r²SCAN gives AlB2-type TiB2 in P6/mmm (+1.2% uniaxial strain along [1-100]) a density of states within about 0.2 eV of the Fermi level of 0.123 states/eV per atom, a Drude plasma energy (mean over directions) of 3.620 eV, a resistivity times mean free path, ρλ (mean over directions) of 23.52 10⁻¹⁶ Ω m², an energy relative to the unstrained cell of 2.449 meV/atom and a uniaxial stress, positive in tension of 7.634 GPa.
LDA predicts that rock-salt ScS in Fm-3m has a volume of 16.6 Å³ per atom. In the lab, it shows a volume of 17.23 Å³/atom (diffraction).
PBE predicts that TiN (under an applied pressure of 4.5 GPa) has a density of states within about 0.2 eV of the Fermi level of 0.417 states/eV per atom and a mean Fermi velocity of 7.106 10⁵ m/s.
SevenNet-l3i5 (machine-learned potential) gives Mo2CAl in P-6m2 a bulk modulus of 219 GPa.
PBEsol predicts that 3C-SiC in F-43m (+2% biaxial strain in the (110) plane) has a volume of 10.7 Å³ per atom. In the lab, unstrained SiC (F-43m) shows a volume of 10.35 Å³/atom (diffraction).
r²SCAN gives WCo2Al in P4/mmm an elastic constant C13 of 164.3 GPa, an elastic constant C33 of 387.5 GPa, an elastic constant C44 of 189.5 GPa, a Drude plasma energy (mean over directions) of 4.848 eV, a Drude plasma energy (in the basal plane) of 5.012 eV and a Drude plasma energy (along c) of 4.500 eV.
PBEsol predicts that Ti2ZrC3 in I4/mmm (remark: without LO-TO splitting) has a top optical phonon of 670 cm⁻¹.
PET-MAD-S 1.6 (machine-learned potential) predicts that Zn₃NSb in Pm-3m has a volume of 15.3 Å³ per atom.
PW91 predicts that LuN in Fm-3m has a calculated band gap of 0.00 eV. In experiments on LuN (Fm-3m), the band gap is 1.6 eV (rock-salt).
PBE gives MgZnO2 in P-4m2 (+1.6% biaxial strain in the (100) plane, other dimensions held) a hole mass (harmonic mean over directions) of 0.784 m_e, an energy relative to the unstrained cell of 4.955 meV/atom and a mean in-plane stress, positive in tension of 4.250 GPa.
PET-OMAD-S (machine-learned potential) gives ZrGeC₂ in P3m1 an elastic constant C44 of 28.68 GPa, a Poisson's ratio (Hill average) of 0.352, a longitudinal speed of sound in a polycrystal of 6.209 km/s, a transverse speed of sound in a polycrystal of 2.970 km/s and an elastic Debye temperature of 411.2 K.
PBEsol predicts that Au₂CuAl in I-4m2 has a resistivity at 300 K of 10.9 μΩ cm.
r²SCAN predicts that ordered Si₀.₅Ge₀.₅ in Pmma has a volume of 21.3 Å³ per atom.
vdW-DF2 gives tetragonal BaO₂ (remark: without LO-TO splitting) a top optical phonon of 775 cm⁻¹. When it is measured, the highest zone-centre phonon is 843 cm⁻¹ (powder, Raman).
PET-OMAD-S (machine-learned potential) gives Ti₃RuOs₂ in P-3m1 a shear modulus (Hill average) of 114.0 GPa, a Young's modulus (Hill average) of 292.4 GPa, a highest zone-centre vibration of the computed cell of 282.9 cm⁻¹, an energy of mixing from TiOs and TiRu in the Pm-3m structure of -0.156 meV/atom, a Poisson's ratio (Hill average) of 0.283 and a longitudinal speed of sound in a polycrystal of 5.570 km/s.
PBEsol predicts that AlB2-type ScB₂ in P6/mmm (under an applied pressure of 1.5 GPa) has a resistivity times mean free path, ρλ (in the basal plane) of 9.072 10⁻¹⁶ Ω m² and a resistivity times mean free path, ρλ (along c) of 10.92 10⁻¹⁶ Ω m².
r²SCAN predicts that TaRuCo2 in P4/mmm (remark: without LO-TO splitting) has a top optical phonon of 241 cm⁻¹.
PET-OMat-S (machine-learned potential) predicts that Cu₂O in Pn-3m (uniaxial ε_[001] = +1.5%, ε_⊥ = 0) has a lowest optical phonon at the zone centre (negative if imaginary) of 44.02 cm⁻¹.
PBE0@PBE gives cubic Li₃Sb (+1.6% [110] uniaxial strain) a calculated band gap of 1.72 eV. When unstrained Li3Sb (β, Fm-3m) is measured, the band gap is 1.25 eV.
PBEsol predicts that CO₂ phase V has an elastic constant C33 of 302.6 GPa, an elastic constant C44 of 166.9 GPa, a Poisson's ratio (Hill average) of 0.168, a longitudinal speed of sound in a polycrystal of 9.914 km/s, a transverse speed of sound in a polycrystal of 6.265 km/s and an elastic Debye temperature of 1042 K. Experimentally, CO2 (Pa-3) has a Poisson's ratio of 0.26 (80 K), a longitudinal speed of sound of 2.9 km/s (80 K, sound velocity measurement by Yamashita and Kato) and a transverse speed of sound of 1.65 km/s (80 K, sound velocity measurement by Yamashita and Kato). Experimentally, CO2 (solid, Pa-3) has a Debye temperature of 140 K (calorimetric, from low-temperature heat capacity).
LDA gives scheelite-type BaWO₄ in I4₁/a a calculated band gap of 4.72 eV.
PBEsol predicts that Ge has a volume of 22.8 Å³ per atom. When Ge (Fd-3m) is measured, the volume is 22.63 Å³/atom (diffraction).
PET-OMAD-S (machine-learned potential) predicts that NaYS2 in R-3m (at 1 GPa) has an elastic constant C44 of 35.16 GPa, a Poisson's ratio (Hill average) of 0.232, a longitudinal speed of sound in a polycrystal of 5.527 km/s, a transverse speed of sound in a polycrystal of 3.263 km/s and an elastic Debye temperature of 386.1 K.
r²SCAN gives ceria (CeO2) in Fm-3m (+1.5% biaxial strain in the (001) plane) (remark: doubtful) a mean electron mass of 3.42 electron masses.